Formula; Space group; Case; Theory; Remark; Result; experiment
tetragonal HfSiO4; I4_1/amd, No. 141; +2% biaxial strain in the (001) plane; PBEsol; -; "min. optical phonon freq. at Γ (imag. as negative) 154.3 cm^-1; orientationally averaged electronic relative permittivity εr,∞ 3.978; directionally averaged long-wavelength refractive index 1.995; Δn (ne − no) 0.071"; unstrained HfSiO4 (phase not stated): electronic permittivity 3.8
monoclinic H2CdO2; -; +3% biaxial strain in the (001) plane, other dimensions held; evGW@r2SCAN; -; calculated minimum vertical band gap 4.637 eV; -
rhombohedral HfSn2S6 (hafnium tin sulfide); R-3, No. 148; -; LDA; -; direction-averaged hole mass mh (harmonic mean) 0.628 m₀; -
cubic ZrWMo2 intermetallic; Fm-3m, No. 225; -; LDA; -; average volume per atom 16.1 Å³ per atom; -
orthorhombic TiIr intermetallic; Cmmm, No. 65; -; r²SCAN; -; E_f -0.96 eV per atom; -
HgZn2CdSSe3; Cm; -; SevenNet-0 (machine-learned potential); -; average volume per atom 25.9 Å³ per atom; -
Be2PbZnTe4; P3m1; on the lattice of Be2HgZnTe4; r²SCAN; -; min. optical phonon freq. at Γ (imag. as negative) -29.14 cm^-1; -
hexagonal HfCu2 intermetallic; P6/mmm, No. 191; -; HSEsol; without LO-TO splitting; ω_max(Γ) 235 cm^-1; -
HfCuRhIn; F-43m; -; WC; -; "density of electronic states g(E) within roughly 0.2 eV on either side of the Fermi level 0.606 states/eV per atom; average vF 4.228 10⁵ m/s"; -
hexagonal perovskite BaNiO3; -; -2% uniaxial strain along [0001]; r²SCAN; -; average volume per atom 13.0 Å³ per atom; unstrained BaNiO3 (P63/mmc): volume 13.20 Å³/atom (diffraction)
CrB-type ZrSi; -; -1.2% uniaxial strain along [010]; HISS; doubtful; average vF 5.712 10⁵ m/s; -
tetragonal Fe8Co2AlSn intermetallic; I4/mmm, No. 139; -; r²SCAN; -; "density of electronic states g(E) within roughly 0.4 eV on either side of the Fermi level 0.650 states/eV per atom; electron spin polarization in an energy window around EF -52.19 %; highest spin magnetic moment among all atomic sites 2.930 μ_B"; -
monoclinic In4Se5S; Cm, No. 8; -; r2SCAN+D3(BJ); without LO-TO splitting; ω_max(Γ) 292 cm^-1; -
monoclinic Ba2ZnO2Br2; C2/m, No. 12; -; PBEsol; -; average volume per atom 24.1 Å³ per atom; -
tetragonal In4GeSb2Te; I-42m, No. 121; -; MS1; -; E_f -0.13 eV per atom; -
monoclinic TiSn2Se6 (titanium tin selenide); C2/m, No. 12; on the lattice of HfSn2Se6; rVV10; without LO-TO splitting; ω_max(Γ) 235 cm^-1; -
trigonal AlSCl; P3m1, No. 156; +1.5% uniaxial strain along [1-100], other dimensions held; r2SCAN+D3(BJ); without LO-TO splitting; ω_max(Γ) 580 cm^-1; -
orthorhombic ScAlN2 (scandium aluminum nitride); Pmmn, No. 59; +3% uniaxial strain along [100]; r²SCAN; -; "longest N–neighbour distance in the first coordination sphere 2.263 angstrom; mean transverse strain ε_trans -0.525 %"; -
LaScO3; P-6m2; -; PBEsol; -; θD from elastic constants 378.8 K; -
tetragonal Zn2PBr; I-42d, No. 122; -0.5% uniaxial strain along [001]; RS-DDH; -; calculated minimum vertical band gap 3.034 eV; -
scheelite-type CaZnF4; -; -; PBEsol+D3(BJ); -; average volume per atom 12.3 Å³ per atom; volume 13.00 Å³/atom (diffraction)
ZrAgAl; Amm2; -; HSE12s; -; density of electronic states g(E) within roughly 0.4 eV on either side of the Fermi level 0.526 states/eV per atom; -
rhombohedral La2BiAs (lanthanum bismuth arsenide); R-3m, No. 166; -; PET-OMAD-S (machine-learned potential); without LO-TO splitting; ω_max(Γ) 124 cm^-1; -
Sc2SSe2; Immm; +1.5% biaxial strain in the (001) plane; vdW-DF-cx; -; calculated minimum vertical band gap 1.121 eV; -